Computed values

FeMn3S6 (space group R-3, no. 148) was studied in Boltzmann equation in r2SCAN (remark: without scattering by electrons or spins; metallic, and in good metals electrons carry most of the heat; the lattice part leaves out scattering by electrons, so may be too high), where its max-to-min anisotropy ratio of the phonon thermal conductivity at 300 K from r²SCAN BTE calculations equals 1.45, its lowest directional κL at 300 K (r2SCAN, phonon BTE) equals 1.63 W/(m·K) and its BTE-calculated mean phonon thermal conductivity κph at 300 K using the r²SCAN functional equals 2.12 W/(m·K).
Within DFT (r2SCAN), D019 Fe3Ga (space group P63/mmc) is found to have a magnetization M of 1.84 μ_B/atom.
The (1 0 0) surface of β-Bi2O3 was studied in DFT (r2SCAN), where its surface energy equals 0.40 J m-2.
When Al5C3N (P63mc) is measured, the volume is 11.22 Å³/atom (diffraction). Al5C3N (space group P63/mmc, no. 194) was studied in DFT (r2SCAN), where its volume equals 11.1 Å³ per atom.
Within r2SCAN with the coupling to phonons, N4YZr3 (space group Cmmm, no. 65) (spin-orbit: if heavy) is found to have a r2SCAN electronic specific heat coefficient γ, including any spin-orbit correction of 8.88 mJ/(mol K²).
Within Boltzmann equation in r2SCAN, BaGa2SiS6 (space group P1) is found to have a relative coherence contribution to the lattice thermal conductivity at 300 K (BTE, r2SCAN) of 10.01 %, a max-to-min anisotropy ratio of the phonon thermal conductivity at 300 K from r²SCAN BTE calculations of 1.16, a lowest directional κL at 300 K (r2SCAN, phonon BTE) of 1.02 W/(m·K), an average phonon linewidth-to-frequency ratio at 300 K from the Boltzmann transport equation with r2SCAN of 2.22 %, a BTE-calculated mean phonon thermal conductivity κph at 300 K using the r²SCAN functional of 1.08 W/(m·K) and a direction-averaged κL (r2SCAN, 300 K, 20 nm grains) of 0.622 W/(m·K).
In2SnY (space group P4/mmm, no. 123) (gap: HSE06, wavelength: 193, period: 100, width: 30, height: 150) was studied in Meep, on PBEsol, where its polarization extinction ratio (PER) of the wire grid at 193 nm equals 7.4 dB and its wire-grid transmission for the passed polarisation at 193 nm equals 28 %.
Within DFT (r2SCAN), MoSc (space group Pm-3m, no. 221) is found to have a largest atomic magnetic moment of 1.36 Bohr magnetons, a magnetization of 0.00 T, a spin polarization ratio at the Fermi energy (absolute value) of 0.00 % and an energy of the lowest non-ferromagnetic order relative to the ferromagnetic state of -16 meV per magnetic atom.
Within HSEsol, InGa2AlO6 (space group Pna21) is found to have a calculated lowest direct bandgap of 4.30 eV, a density of 6.02 g/cc and an energy above the convex hull of competing phases of 44 meV per atom.
When KNdO2 (R-3m) is measured, the density is 5.16 g/cm³ (α-NaFeO2 type, X-ray density). Within DFT (r2SCAN), KNdO2 (space group R-3m, no. 166) is found to have a density of 5.04 g/cc and an energy above the convex hull of competing phases of -122 meV per atom.
Ni2P2O7 (space group C2/m) was studied in r2SCAN+U, where its calculated lowest direct bandgap equals 4.11 eV.
Within perturbation theory (r2SCAN), CdZn4Se4S (space group I-4) (temperature: 600, bands: hse06, carriers: electrons, doping: 19) is found to have a high-frequency dielectric constant ε∞ used in the AMSET calculation of 6.3.
AlFeSi (space group P4mm, no. 99) (double counting: fixed, bands: r2scan, kelvin: 600, wavelength: 5000) was studied in r2SCAN+DMFT at 600 K with a fixed double counting, where its paramagnetic gap from the DMFT optics calculation equals 0.0 eV, its reflectance at a wavelength of 5000 nm from dynamical mean-field theory equals 94 % and its solar-weighted absorptance of a smooth, flat surface from dynamical mean-field theory equals 54.1 %.
Within hybrid DFT (HSE06), O4SnZr (space group Cmmm, no. 65) is found to have a calculated lowest direct bandgap of 3.96 eV, a calculated band-gap energy (incl. SOC) of 3.96 eV, a density of 6.10 g/cc and an energy above the convex hull of competing phases of 35 meV per atom.
Within DFT (r2SCAN), the (0 1 1) surface of B4O7Pb (space group Pmn21, no. 31) is found to have a surface energy of 0.93 J m-2.
Li2Ti2O5 (space group Ccc2) was studied in hybrid DFT (HSE06), where its magnetization M equals 0.00 μ_B/atom.
Within DFT (r2SCAN), CoTe (space group P63/mmc, no. 194) (nonmagnetic calculation) is found to have a volume of 17.2 Å³ per atom.
Within Boltzmann equation in r2SCAN, As2MgMn2 (space group P-3m1, no. 164) (remark: without scattering by spins) is found to have a max-to-min anisotropy ratio of the phonon thermal conductivity at 300 K from r²SCAN BTE calculations of 1.20, a lowest directional κL at 300 K (r2SCAN, phonon BTE) of 1.94 W/(m·K) and an average lattice thermal conductivity at 300 K (r2SCAN) of 2.21 W/(m·K).
K5NaNi5O28P8 (space group P1, no. 1) was studied in r2SCAN+U with the gap of HSE06, with independent particles, where its film extinction coefficient at 193 nm equals 0.10 and its n_film(193 nm) equals 1.78.
Within DFT (r2SCAN), BMn3 (space group Cmcm, no. 63) is found to have a C* value in CIELAB colour space of 3, a lightness index L* of 80, a redness (a*) of -1, a colour coordinate b* of 3, a minimum plasma energy over polarizations of 1.66 eV and an Ep,mid/Ep,max of the three principal plasma energies of 0.85.
Within G0W0 from r2SCAN, LiSe4Sn3 (space group I4/mmm, no. 139) is found to have a G0W0 band narrowing at the Fermi level (r2SCAN starting point) of -4 %, an occupied band width W_occ (G0W0 starting from r²SCAN) of 8.53 eV and a quasiparticle renormalization factor Z at EF from G₀W₀ on top of r²SCAN of 0.728.
Gd2O7Si2 (space group Pnma, no. 62) was studied in r2SCAN with the gap of HSE06, with independent particles, where its film extinction coefficient at 193 nm equals 0.00 and its n_film(193 nm) equals 1.94.
Within DD-r2SCANH with spin-orbit coupling, Ba4O9Ta2 (space group P63/m, no. 176) is found to have a calculated band gap Eg of 6.82 eV.
Within DFT (r2SCAN), the (3 3 1) surface of Al3Zr2 (space group Fdd2, no. 43) is found to have a surface energy of 1.91 J m-2.
Within DFT (r2SCAN), O12Si5Tl4 (space group C2/c, no. 15) is found to have a magnetization M of 0.00 μ_B/atom.
BPd5 (space group C2/m, no. 12) was studied in DFT (r2SCAN), where its width of the hyperbolic energy window equals 0.00 eV, its C* value in CIELAB colour space equals 6, its lightness index L* equals 82, its redness (a*) equals -1, its colour coordinate b* equals 6 and its minimum plasma energy over polarizations equals 5.01 eV.
Within r2SCAN+rVV10, Bi2Ga2Sc5 (space group Cmce, no. 64) is found to have a plasma energy along the a direction of 0.66 eV, a ħω_p,b of 1.14 eV, a plasma frequency along the c axis of 1.29 eV and a maximum directional plasma frequency ωp,max of 1.29 eV.
The (1 0 -1) surface of N6SmTi4 (space group C2/m, no. 12) was studied in DFT (r2SCAN), where its work function equals 2.51 eV.
Within TASK, luzonite AlAs4Ga3 (space group P-43m, no. 215) is found to have a calculated TASK lowest direct band gap minus fundamental band gap of 0.00 eV.
defect chalcopyrite CdGa2S4 (space group I-4) was studied in AMSET without the carriers' screening of phonons (r2SCAN's bands fitted to HSE06's, with spin-orbit coupling), where its μn at 900 K from AMSET equals 31 cm²/Vs, its AMSET-calculated power factor (PF) at 900 K, maximised over electron concentration equals 3.9 μW/(cm K²), its Seebeck coefficient calculated with AMSET at 900 K and an electron concentration of 10¹⁹ cm⁻³ equals -258 uV/K, its peak n-type ZT at 900 K with an assumed lattice thermal conductivity equals 0.28, its AMSET electron mobility along the second-best axis at 900 K equals 32 cm²/Vs and its polar optical phonon scattering rate of electrons in the pure crystal at 900 K equals 200.0 per ps.
Within DFT (r2SCAN), the (1 0 0) surface of AgCaSb (space group Pnma, no. 62) is found to have a surface energy of 0.74 J m-2.
Lu2O2S (space group P-3m1, no. 164) was studied in an optimally tuned hybrid (PBE-based, with a spin-orbit correction), where its calculated Eg^dir − Eg (optimally tuned hybrid) equals 0.07 eV.